First-principles data

AgTiVO5 [P21/c] by DFT-r2SCAN → volume 12.7 Å³ per atom
CoAl2 [P4/mmm] by DFT-r2SCAN → volume 14.6 Å³ per atom
Cu₃ZrO₄ [#1] by DFT-r2SCAN → volume 11.6 Å³ per atom
TbCr₃Te₃ [#164] by DFT-r2SCAN → volume 25.0 Å³ per atom
TiCu₂ [#139] by DFT-r2SCAN → volume 13.2 Å³ per atom
Ga4Bi3As [P-43m] by r²SCAN+rVV10 → volume 29.1 Å³ per atom
CaNiN [#123] by DFT-r2SCAN → volume 14.8 Å³ per atom; vs experiment: CaNiN (P42/mmc): volume 14.98 Å³/atom (diffraction)
FeCo₃Ni₃B₃ [#186] by DFT-r2SCAN → volume 9.1 Å³ per atom
ScTiIr₂ [#225] by DFT-r2SCAN → volume 15.8 Å³ per atom
TaSiN₃ [#7] by DFT-r2SCAN → volume 11.8 Å³ per atom
CuAl₂SbO₆ [#143] by r²SCAN+rVV10 → volume 10.0 Å³ per atom
LaVS₄ [#1] by r²SCAN+rVV10 → volume 20.7 Å³ per atom
Mn₂PtAl [#62] by DFT-r2SCAN → volume 14.4 Å³ per atom
FeAs3 [Im-3] by DFT-r2SCAN → volume 17.9 Å³ per atom
Sc9Ti13N26 [C2/m] by DFT-r2SCAN → volume 10.9 Å³ per atom
TiCoNi2Sb4 [R-3m] by r²SCAN+rVV10 → volume 19.1 Å³ per atom
Ge₃MoO₆ [#163] by r²SCAN+U → volume 15.4 Å³ per atom
CoN₂ [#205] by DFT-PBEsol → volume 7.6 Å³ per atom
Co₃Cu₂H₃ [#139] by DFT-r2SCAN → volume 7.9 Å³ per atom
MgTe [#194] by r²SCAN+rVV10 → volume 31.4 Å³ per atom; vs experiment: MgTe (P63mc): volume 33.00 Å³/atom (diffraction)
VGe [Pm-3m], no spin by DFT-r2SCAN → volume 14.1 Å³ per atom
TiCO₃ [#4] by r²SCAN+U+rVV10 → volume 11.5 Å³ per atom
Ba₂PF [#29] by DFT-r2SCAN → volume 29.7 Å³ per atom
CuIr₃O₈ [#71] by DFT-r2SCAN → volume 10.4 Å³ per atom